First-principles data

1. trigonal Al5InN6 (P31m), +3% biaxial strain in the (0001) plane: GGA-PBE a-axis lattice constant 5.708 Å, lattice parameter c 5.057 Å, ρ 3.884 g/cm3, average nearest-neighbor distance ⟨dNN⟩ 1.943 Å, minimum first-shell distance around Al 1.909 Å, longest Al–X distance (X = first-shell neighbor) 1.993 Å
2. tetragonal FeNiB2 (I-4m2): GGA-PBEsol a-axis lattice constant 2.926 Å, lattice parameter c 14.56 Å, ρ 7.256 g/cm3, average nearest-neighbor distance ⟨dNN⟩ 1.939 Å, minimum first-shell distance around B 1.800 Å, longest B–X distance (X = first-shell neighbor) 1.800 Å
3. rhombohedral BiInCr2O6 (R3): PBE+U a-axis lattice constant 5.469 Å, lattice parameter c 13.95 Å
4. monoclinic CaPbHfTiO6 (Pm), at 6 GPa: r²SCAN (remark: doubtful: the cells may differ in a second way, such as a distortion that only some of them made, so their differences needn't come from the stated change) a-axis lattice constant 3.946 Å, b-axis lattice constant 3.931 Å, lattice parameter c 8.054 Å, ρ 7.572 g/cm3, average nearest-neighbor distance ⟨dNN⟩ 2.027 Å, minimum first-shell distance around O 1.775 Å
5. trigonal mercury sulfide (P3121): GGA-PBEsol a-axis lattice constant 3.874 Å, lattice parameter c 9.508 Å, ρ 9.380 g/cm3, average nearest-neighbor distance ⟨dNN⟩ 2.659 Å, minimum first-shell distance around Hg 2.659 Å, longest Hg–X distance (X = first-shell neighbor) 2.876 Å; vs expt.: a = 4.145, c = 9.496 Å, density = 8.1 g/cm³ (cinnabar)
6. cubic InAlO3 (Pm-3m): r²SCAN a-axis lattice constant 3.667 Å, ρ 6.394 g/cm3, average nearest-neighbor distance ⟨dNN⟩ 1.985 Å
7. monoclinic GeSi13 (Cm), -1.5% biaxial strain in the (001) plane: GGA-PBEsol a-axis lattice constant 12.59 Å, b-axis lattice constant 3.798 Å, lattice parameter c 11.68 Å, ρ 2.619 g/cm3, average nearest-neighbor distance ⟨dNN⟩ 2.335 Å, minimum first-shell distance around Ge 2.369 Å
8. tetragonal CuFeOTe (P4/nmm): rev-vdW-DF2 a-axis lattice constant 3.879 Å, lattice parameter c 9.550 Å, ρ 6.077 g/cm3, average nearest-neighbor distance ⟨dNN⟩ 2.287 Å, minimum first-shell distance around Cu 2.622 Å, longest Cu–X distance (X = first-shell neighbor) 2.743 Å
9. trigonal VSnS4 (P3m1), no spin: PBE+D3(BJ) a-axis lattice constant 3.445 Å, lattice parameter c 11.47 Å, ρ 4.196 g/cm3, average nearest-neighbor distance ⟨dNN⟩ 2.464 Å
10. tetragonal Ga2Al2PAs3 (P-4m2), +0.5% biaxial strain in the (001) plane: r²SCAN a-axis lattice constant 3.999 Å, lattice parameter c 11.17 Å, ρ 4.176 g/cm3, average nearest-neighbor distance ⟨dNN⟩ 2.432 Å, minimum first-shell distance around Al 2.401 Å, longest Al–X distance (X = first-shell neighbor) 2.450 Å
11. monoclinic Pb3Se2Te (C2/c), -0.8% biaxial strain in the (100) plane: GGA-PBE a-axis lattice constant 7.805 Å, b-axis lattice constant 13.36 Å, lattice parameter c 7.698 Å, ρ 7.948 g/cm3, average nearest-neighbor distance ⟨dNN⟩ 3.111 Å, minimum first-shell distance around Te 3.210 Å
12. tetragonal ZrSi5N8 (I-4), -0.75% biaxial strain in the (001) plane: LDA a-axis lattice constant 6.598 Å, lattice parameter c 6.612 Å, ρ 3.966 g/cm3, average nearest-neighbor distance ⟨dNN⟩ 1.745 Å, minimum first-shell distance around Si 1.694 Å, longest Si–X distance (X = first-shell neighbor) 1.796 Å
13. CoCuSn2 (P-3m1): GGA-PBEsol a-axis lattice constant 3.974 Å, lattice parameter c 5.043 Å, ρ 8.666 g/cm3, average nearest-neighbor distance ⟨dNN⟩ 2.545 Å, minimum first-shell distance around Cu 2.522 Å, longest Cu–X distance (X = first-shell neighbor) 2.670 Å
14. cubic cesium lead fluoride (Pm-3m): LDA a-axis lattice constant 4.718 Å, ρ 6.281 g/cm3, average nearest-neighbor distance ⟨dNN⟩ 2.554 Å, minimum first-shell distance around F 2.359 Å, longest F–X distance (X = first-shell neighbor) 2.359 Å; vs expt.: a = 4.8 Å (diffraction), density = 6 g/cm³
15. hexagonal Ba3FeN3 (P63/m), -3% biaxial strain in the (0001) plane: GGA-PBEsol a-axis lattice constant 7.723 Å, lattice parameter c 5.695 Å, ρ 5.757 g/cm3, average nearest-neighbor distance ⟨dNN⟩ 2.163 Å, minimum first-shell distance around Fe 1.715 Å, longest Fe–X distance (X = first-shell neighbor) 1.715 Å
16. orthorhombic PtAgCuAl (Pmmm), +1% uniaxial strain along [010]: r²SCAN a-axis lattice constant 3.529 Å, b-axis lattice constant 3.926 Å, lattice parameter c 4.160 Å, ρ 11.33 g/cm3, average nearest-neighbor distance ⟨dNN⟩ 2.640 Å, minimum first-shell distance around Cu 2.640 Å
17. 4H-zinc sulphide, +3.6% biaxial strain in the (0001) plane: GGA-PBE a-axis lattice constant 3.987 Å, lattice parameter c 12.34 Å, ρ 3.809 g/cm3, average nearest-neighbor distance ⟨dNN⟩ 2.366 Å, minimum first-shell distance around Zn 2.364 Å, longest Zn–X distance (X = first-shell neighbor) 2.413 Å; vs expt.: unstrained ZnS (4H, P63mc): a = 3.82, c = 12.48 Å; unstrained ZnS (wurtzite, P63mc): density = 4.09 g/cm³ (natural mineral)
18. monoclinic La2V2O9 (C2/m): GGA-PBEsol a-axis lattice constant 14.98 Å, b-axis lattice constant 3.709 Å, lattice parameter c 6.407 Å, ρ 5.122 g/cm3, average nearest-neighbor distance ⟨dNN⟩ 1.912 Å, lattice angle β of the conventional cell 107.5 deg
19. orthorhombic ordered Zr0.5Ti0.5Si (Cmmm): r²SCAN a-axis lattice constant 3.770 Å, b-axis lattice constant 4.548 Å, lattice parameter c 7.609 Å, ρ 4.971 g/cm3, average nearest-neighbor distance ⟨dNN⟩ 2.638 Å
20. tetragonal IrPtCoAl3 (P4mm): GGA-PBEsol a-axis lattice constant 2.867 Å, lattice parameter c 9.518 Å, ρ 11.19 g/cm3, average nearest-neighbor distance ⟨dNN⟩ 2.539 Å, minimum first-shell distance around Ir 2.583 Å, longest Ir–X distance (X = first-shell neighbor) 3.029 Å
21. monoclinic BiSbSeTe2 (C2/m), +3% biaxial strain in the (100) plane: PBE+D3(BJ) a-axis lattice constant 19.13 Å, b-axis lattice constant 4.369 Å, lattice parameter c 7.576 Å, ρ 7.036 g/cm3, average nearest-neighbor distance ⟨dNN⟩ 3.009 Å, minimum first-shell distance around Te 2.980 Å
22. tsumoite (bismuth monotelluride), +1.6% biaxial strain in the (0001) plane: PBE+D3(BJ) a-axis lattice constant 4.498 Å, lattice parameter c 23.37 Å, ρ 8.190 g/cm3, average nearest-neighbor distance ⟨dNN⟩ 3.117 Å, minimum first-shell distance around Te 3.090 Å, longest Te–X distance (X = first-shell neighbor) 3.264 Å; vs expt.: unstrained BiTe (P-3m1): a = 6.47 Å (298 K); unstrained BiTe (tsumoite, hexagonal, P-3m1): density = 8.16 g/cm³
23. tetragonal Ba2PbHf3O9 (P4/mmm), at 5 GPa: r²SCAN a-axis lattice constant 4.113 Å, lattice parameter c 12.33 Å, ρ 9.243 g/cm3, average nearest-neighbor distance ⟨dNN⟩ 2.222 Å, mean bond length between the Hf site and its 6 nearest neighbours 2.056 Å
24. ε-AuSn2, +0.75% biaxial strain in the (001) plane: GGA-PBE a-axis lattice constant 7.104 Å, b-axis lattice constant 7.214 Å, lattice parameter c 12.02 Å, ρ 9.365 g/cm3, average nearest-neighbor distance ⟨dNN⟩ 2.803 Å, minimum first-shell distance around Au 2.802 Å; vs expt.: AuSn2 (Pbca): a = 6.909, b = 7.037, c = 11.789 Å (diffraction, on the paper's own axes); unstrained AuSn2 (ε, orthorhombic, Pbca): density = 10.07 g/cm³